Benchmark for Hg3AsO4 (P21/c)

Volume: calculated: DFT-r2SCAN 17.43 Å³/atom; r²SCAN+rVV10 16.74 Å³/atom | lab: 16.99 Å³/atom (diffraction)